Calculated properties

At the PET-OMAD-S (machine-learned potential) level, GaAlSb2 in P-4m2 shows a volume per atom of 28.8 Å3/atom.
According to PET-OMat-S (machine-learned potential), KMgSb in P4/nmm, tetragonal has an elastic stiffness constant C44 of 10.99 GPa, a ν (Hill average) of 0.237, a polycrystalline P-wave velocity of 3.590 km s⁻¹, an aggregate shear-wave velocity VS of 2.107 km s⁻¹ and a ΘD (elastic) of 217.7 K.
According to PBEsol, Cs₂PdCl₆ (cesium hexachloropalladate(IV)) in Fm3̄m, cubic (remark: without LO-TO splitting) has a maximum zone-center phonon frequency (no LO-TO splitting) of 338 cm^-1. Experiment gives it a highest zone-centre phonon of 338 cm⁻¹ (powder, far-infrared ATR peak).
According to PBE+D3(BJ), MoReSe₄ in P6̄m2, hexagonal (at 4.5 GPa) has a near-Fermi-level density of states (DOS, window half-width ≈ 0.2 eV) of 0.469 states/eV per atom.
According to HSE06, B₂NP in R3m, rhombohedral has a computed energy gap of 1.00 eV.
At the TPSS level, orthorhombic SRO shows a computed energy gap of 0.00 eV. In the lab, SrRuO3 (Pnma) shows a band gap of 0 eV (a metal, no gap).
At the HSE06@PBE level, ordered W₀.₅Mo₀.₅Se₁.₇₅Te₀.₂₅ in Cm, monoclinic shows a computed minimum vertical band gap of 1.583 eV.
According to MACE-MPA-0 (machine-learned potential), Mn₂Fe₅ in R3̄m, rhombohedral (+1.5% uniaxial strain along [0001]) has a strain energy of 1.559 meV atom⁻¹ and an applied uniaxial stress (σ > 0 for tension) of 3.014 GPa.
At the PET-OMat-S (machine-learned potential) level, SnZrMoSe₆ in P3m1, trigonal (remark: doubtful: it includes the strain energy of another functional's geometry) shows a heat of formation of -0.62 eV atom⁻¹.
According to PBE, Cs₂LiSbBr₆ in P4/mmm, tetragonal has a computed energy gap of 0.00 eV.
According to PET-OMAD-S (machine-learned potential), TiN (titanium nitride) (+1% biaxial strain in the (110) plane) has a lowest zone-center optical phonon frequency (negative if imaginary) of 508.0 cm^-1.
According to GFN1-xTB (tight binding), B1 indium nitride has a volume per atom of 14.3 Å3/atom. In the lab, InN (P63mc) shows a volume of 15.39 Å³/atom (diffraction).
At the SCAN level, rock-salt ScN in Fm-3m (-2.4% uniaxial strain along [110]) shows a volume per atom of 11.2 Å3/atom. In experiments on unstrained ScN (Fm-3m), the volume is 11.46 Å³/atom (diffraction).
At the MEAM (force field) level, MnFe₃Ni₃Co in Pmm2, orthorhombic (at 9 GPa) shows a volume per atom of 11.0 Å3/atom.
According to PBEsol, CuAl2 in P-3m1 has a volume per atom of 14.4 Å3/atom. In experiments on CuAl2 (I4/mcm), the volume is 14.96 Å³/atom (diffraction).
At the PBEsol level, Pd4GeV in P-6m2 shows a volume per atom of 14.5 Å3/atom.
According to PBE, CoNi₄Si₁₀ in R3̄m, rhombohedral (-1% uniaxial strain along [0001]) has a unit-cell parameter a of 3.841 Å, a lattice parameter c of 46.44 Å, a density of 4.824 g/cm3, a mean nearest-neighbour distance of 2.321 Å, a shortest Ni–X distance (X in the first shell) of 2.321 Å and a longest Ni–neighbour distance in the first coordination sphere of 2.377 Å.
At the rev-vdW-DF2 level, TaWSe₄ in P3̄m1, trigonal (+1% biaxial strain in the (0001) plane, other dimensions held) shows a near-Fermi-level density of states (DOS, window half-width ≈ 0.4 eV) of 0.370 states/eV per atom.
According to PBEsol, TiCo₆Ge₆ in P6/mmm, hexagonal has a heat of formation of -0.37 eV atom⁻¹.
According to PBE, Mn2Co3Ni3 in P-4m2 (-1% uniaxial strain along [001]) has a volume per atom of 11.1 Å3/atom.
According to PBE, CuPt-ordered InGaAs2 in R3m (-1% biaxial strain in the (0001) plane) has a volume per atom of 26.3 Å3/atom.
According to HSE06@PBE, ordered Ta₁.₅Nb₀.₅O₅ in Pm, monoclinic has a computed minimum vertical band gap of 4.696 eV.
According to MACE-MPA-0+D3(BJ) (machine-learned potential), La2Si2O7 in Fd-3m (-0.8% uniaxial strain along [001]) has a lowest zone-center optical phonon frequency (negative if imaginary) of 52.43 cm^-1.
At the PBEsol level, MgAl₃B₈ in C2/m, monoclinic shows a heat of formation of -0.12 eV atom⁻¹.